- HgLiAgSiSe4 (I-4): DFT-HSE06 frequency of the lowest Γ-point optical mode (negative values denote imaginary frequencies) 31.54 cm⁻¹
- GaAlIn4N6 (Pm), +2% axial strain along [100] at fixed cross-section: DFT-PBEsol (remark: without LO-TO splitting) maximum zone-center phonon frequency (no LO-TO splitting) 650 cm⁻¹
- Sn3Ge5 (P-4m2), (110)-plane biaxial strain: -1.5%: DFT-r2SCAN length of lattice vector a 4.248 Å, lattice parameter c 11.88 Å, density 5.572 g/cm³, mean nearest-neighbour (NN) spacing 2.578 Å, minimum first-shell coordination distance d_min of Ge 2.510 Å, first-shell Ge bond distance (max.) 2.623 Å
- CuAg2Mg (I4/mmm), (110)-plane biaxial strain: +2.4%: PET-OMAD-S (machine-learned potential) (remark: without LO-TO splitting) maximum zone-center phonon frequency (no LO-TO splitting) 253 cm⁻¹
- CoMo (Pmma): HSEsol frequency of the lowest Γ-point optical mode (negative values denote imaginary frequencies) 74.43 cm⁻¹
- In2TlRbCl4 (P2/m), +3.6% biaxial strain in (010), no Poisson relaxation: OFR2 strain energy Es 9.262 meV per atom, average of the two in-plane principal stresses (tension taken as positive) 1.520 GPa
- ZnBr3 (C2): DFT-r2SCAN mean atomic volume 33.1 Å3/atom
- AlIr (Pm), fixed AgAl cell: DFT (LDA) calculated E_gap 0.00 eV
- NiZrSb (P63mc): PBEsol+DMFT max. long-lived d moment (PM state) 0.022 μ_B, max. instantaneous d moment 0.958 μ_B, quasiparticle mass renormalization 1.081
- CuAgF6 (R-3): DFT (LDA) calculated E_gap 0.00 eV
- MoLaO4 (C2/c): PBEsol+U net spin moment 0.17 μB per atom
- HfNbMo3 (R3m): DFT-r2SCAN mean atomic volume 17.0 Å3/atom
- AgSrSb (P-6m2): TM enthalpy of formation -0.68 eV/atom
- Ti6Ta3ZrHf2 (Cmmm), fixed Hf2ZrTa3Mn6 cell: DFT-r2SCAN density of electronic states g(E) within roughly 0.4 eV on either side of the Fermi level 1.315 states/eV per atom
- 2H-CuYO2, (0001)-plane biaxial strain: +0.5%: GW (G₀W₀@r²SCAN) calculated minimum direct band gap 3.732 eV
- Ac3K2CsTe6 (C2/m): DFT-r2SCAN static εr 11.3
- SnZnAu2S3Te (Cm): DFT-PBEsol calculated E_gap 0.00 eV
- Zr4CN3 (R-3m): DFT-PBEsol (remark: without LO-TO splitting) maximum zone-center phonon frequency (no LO-TO splitting) 602 cm⁻¹
- Zn3Pb2S2Se3 (R3m): DFT-PBEsol directional harmonic mean hole mass ⟨1/mh*⟩⁻¹ 0.392 m_0
- Lu2LiO3H (Immm), fixed LiLa2O3H cell: DFT-r2SCAN (remark: without LO-TO splitting) maximum zone-center phonon frequency (no LO-TO splitting) 1402 cm⁻¹
- manganese tetraboride (Pnnm): DFT-PBEsol mean atomic volume 7.1 Å3/atom [observed: MnB4 (C2/m): volume = 7.33 Å³/atom (diffraction)]
- RuSc2Mg3 (P4/mmm): DFT-PBEsol density of electronic states g(E) within roughly 0.2 eV on either side of the Fermi level 0.454 states/eV per atom, Hill-averaged shear modulus GH 33.32 GPa, Young's modulus (Voigt–Reuss–Hill average) 83.95 GPa, stiffness matrix element C11 142.0 GPa, stiffness matrix element C12 24.74 GPa, stiffness matrix element C13 43.01 GPa
- GaPSSe3 (P1): HISS calculated E_gap 2.98 eV
- Sn2Pb5S5Se2 (R3m): GW (G₀W₀@r²SCAN) calculated minimum direct band gap 0.258 eV